Within PBE, SnPbCs₂Br₆ (P4/mmm, no. 123) (-1.2% equibiaxial strain in (110)) is found to have a volume of 41.8 Å³ per atom.
GaScAlN₃ (I4mm, no. 107) was studied in PBE, where its calculated minimum direct band gap equals 0.828 eV.
In the lab, unstrained NiAl (Pm-3m) shows a volume of 11.96 Å³/atom (diffraction). B2 NiAl (Pm-3m) (-1.6% biaxial strain in the (110) plane) was studied in PBEsol, where its volume equals 11.5 Å³ per atom.
When unstrained TiSi2 (Fddd) is measured, the volume is 14.14 Å³/atom (diffraction). Within PET-MAD-S 1.6 (machine-learned potential), C54 TiSi₂ (Fddd, no. 70) (-1.6% equibiaxial strain in (010)) is found to have a volume of 13.5 Å³ per atom.
As measured, SnSe (Fm-3m) has a volume of 27.27 Å³/atom (diffraction). NaCl-type SnSe was studied in PBE, where its volume equals 27.7 Å³ per atom.
TiZrSr₂O₆ (Fm-3m, no. 225) (uniaxially strained by -1% along [001]) was studied in rigid-ion Morse (force field), where its strain energy Es equals 0.971 meV atom⁻¹ and its uniaxial stress (tension positive) equals -2.406 GPa.
When TiSrO3 (Pm-3m) is measured, the bulk modulus is 174.1 GPa (perovskite, cubic, 298 K, adiabatic, from single-crystal elastic constants, ultrasonic pulse). Within PBEsol, cubic perovskite TiSrO₃ is found to have a bulk modulus B of 185 GPa.
Experiment gives V3Si (Pm-3n) a volume of 13.03 Å³/atom (diffraction). A15 V3Si (Pm-3n) was studied in PET-OMat-S (machine-learned potential), where its volume equals 13.0 Å³ per atom.